DFT results

rhombohedral RbKSn2O3 in R-3m, (0001) biaxial strain, ε = -0.5% by SevenNet-0+D3(BJ) (machine-learned potential) → volume per atom 21.5 Å³ per atom
monoclinic ZrTiSi4 in C2/m by LDA → volume per atom 14.9 Å³ per atom
orthorhombic AlB3N3P in Imm2, at 1.5 GPa by rev-vdW-DF2 → volume per atom 11.0 Å³ per atom
zinc-blende boron phosphide by PBEsol → volume per atom 11.8 Å³ per atom; vs experiment: volume = 11.68 Å³/atom (diffraction)
trigonal Cd2SSe in P3m1 by PBE → volume per atom 27.9 Å³ per atom
monoclinic Ga2PAs in Cm, -1.6% uniaxial strain parallel to [001] by MACE-MPA-0 (machine-learned potential) → volume per atom 22.2 Å³ per atom
dhcp cobalt by PBEsol → volume per atom 10.4 Å³ per atom; vs experiment: Co (Fm-3m): volume = 11.13 Å³/atom (291 K, diffraction)
α-quartz-type GaAsO4 in P3121, +1.6% biaxial strain in the (10-10) plane by PBEsol → volume per atom 14.1 Å³ per atom; vs experiment: unstrained GaAsO4 (P3121): volume = 13.63 Å³/atom (293 K, diffraction)